Simulation summary

With MACE-MPA-0 (machine-learned potential), we obtain for γ-MoC (P$\bar{6}$m2) (+1% uniaxial strain along [0001]) an average volume per atom of 10 Å³/atom. With GGA-PBEsol, we obtain for ScInO3 (R3c) (-1.2% biaxial strain in the (0001) plane) an average volume per atom of 12 Å³/atom. With GGA-PBEsol, we obtain for orthorhombic In$_3$Sb (Pmm2) (-2.4% biaxial strain in the (100) plane) an average volume per atom of 26 Å³/atom. Calculations on ZrNbB4 (P6/mmm) with WC yield an average volume per atom of 10 Å³/atom. Calculations on cubic Zn$_3$P$_2$ (Ia$\bar{3}$) (at 15 GPa) with PET-OMAD-S (machine-learned potential) yield an average volume per atom of 16 Å³/atom. Measurements on Zn3P2 (P42/nmc) at ambient pressure find a volume of 18.59 Å³/atom (diffraction). With SevenNet-l3i5 (machine-learned potential), we obtain for trigonal Ta$_3$Mo$_3$C$_2$N (P3) an average volume per atom of 13 Å³/atom. With GGA-PBE, we obtain for Ni3Cu3Sn2 (Amm2) (-1.2% biaxial strain in the (100) plane) an average volume per atom of 14 Å³/atom. With GGA-PBEsol, we obtain for monoclinic WMo$_2$Pt$_6$ (C2/m) (-2.4% uniaxial strain along [001]) an average volume per atom of 15 Å³/atom. Calculations on YSc2N3 (C2/m) (-1.5% uniaxial strain along [010]) with PET-OMat-S (machine-learned potential) yield an average volume per atom of 12 Å³/atom. With MACE-MPA-0+D3(BJ) (machine-learned potential), we obtain for In3GaTeSe3 (P3m1) an average volume per atom of 30 Å³/atom. With PBE+U, we obtain for rhombohedral AgCrS$_2$ (R3m) (-1% biaxial strain in the (0001) plane) an average volume per atom of 19 Å³/atom. As measured, unstrained AgCrS2 (R3m) has a volume of 17.93 Å³/atom (4 K, diffraction). With GGA-PBEsol, we obtain for hexagonal Zr$_3$Si$_3$N$_8$ (P$\bar{6}$) an average volume per atom of 13 Å³/atom. Calculations on tetragonal LaBiAl$_2$O$_6$ (P4/nbm) with SevenNet-l3i5+D3(BJ) (machine-learned potential) yield an average volume per atom of 11 Å³/atom. With GGA-PBE, we obtain for cinnabar-type CdTe (-0.75% biaxial strain in the (0001) plane) an average volume per atom of 32 Å³/atom. Experiment gives unstrained CdTe (F-43m) a volume of 34.01 Å³/atom (diffraction). With GGA-PBEsol, we obtain for orthorhombic ZrTa$_3$Si$_4$ (Pmm2) (at 3 GPa) (remark: doubtful: the cell's symmetry or starting geometry may have kept it from a lower structure) an average volume per atom of 16 Å³/atom. With GGA-PBEsol, we obtain for rutile-type PdF$_2$ (P4$_2$/mnm) an average volume per atom of 14 Å³/atom. Experimentally, PdF2 (P42/mnm) has a volume of 13.64 Å³/atom (diffraction). Calculations on orthorhombic Ga$_2$SiO$_5$ (Pnnm) with GGA-PBE yield an average volume per atom of 12 Å³/atom. With GGA-PBEsol, we obtain for LaAg5 (P6/mmm) an average volume per atom of 20 Å³/atom. With SevenNet-l3i5 (machine-learned potential), we obtain for monoclinic Ca$_2$SnTeO$_6$ (C2/m) (+1.5% biaxial strain in the (001) plane) an average volume per atom of 14 Å³/atom. Calculations on tetragonal YAlGa$_2$N$_4$ (I$\bar{4}$) (-0.8% uniaxial strain along [001]) with GGA-PBEsol yield an average volume per atom of 13 Å³/atom. With GGA-PBE, we obtain for monoclinic Nb$_2$AsP (Pc) an average volume per atom of 17 Å³/atom. With GGA-PBEsol, we obtain for cubic SrSnO3 (Pm-3m) (at 8 GPa) an average volume per atom of 13 Å³/atom. Experiment gives SrSnO3 (Pnma) at ambient pressure a volume of 13.07 Å³/atom (diffraction). Calculations on tetragonal Li$_2$PbTiO$_4$ (I$\bar{4}$m2) with PET-OMat-S+D3(BJ) (machine-learned potential) yield an average volume per atom of 12 Å³/atom. With r2SCAN+D4, we obtain for layered α-LiAlO$_2$ an average volume per atom of 8 Å³/atom. In the lab, LiAlO2 (P41212) shows a volume of 10.43 Å³/atom (345 K, diffraction). With GGA-PBEsol, we obtain for rhombohedral YAlSe$_3$ (R32) an average volume per atom of 24 Å³/atom. Calculations on I2 P2 Sb1 Ta1 (P-6m2) (at 1 GPa) with PBE+D3(BJ) yield an average volume per atom of 26 Å³/atom. Calculations on orthorhombic ZrGeTe$_4$ (Cmc2$_1$) with rev-vdW-DF2 yield an average volume per atom of 30 Å³/atom. When it is measured, the volume is 29.04 Å³/atom (150 K, diffraction). With GGA-PBEsol, we obtain for tetragonal Fe$_2$Co$_5$Ni (P4/mmm) (-1% uniaxial strain along [001]) an average volume per atom of 11 Å³/atom. With PBE+D3, we obtain for tetragonal SrLaGaO$_4$ (I4mm) (+0.75% biaxial strain in the (110) plane) an average volume per atom of 14 Å³/atom. With GGA-PBE, we obtain for monoclinic Ta$_3$WC$_2$N$_2$ (Cm) (+2.4% biaxial strain in the (100) plane) an average volume per atom of 11 Å³/atom. With DFT-LDA, we obtain for α-LiGaO2 (R-3m) an average volume per atom of 9 Å³/atom. In the lab, LiGaO2 (Pna21) shows a volume of 10.75 Å³/atom (diffraction). Calculations on trigonal ZnMnSeS (P3m1) (+1.6% biaxial strain in the (0001) plane) with MACE-MPA-0 (machine-learned potential) yield an average volume per atom of 24 Å³/atom.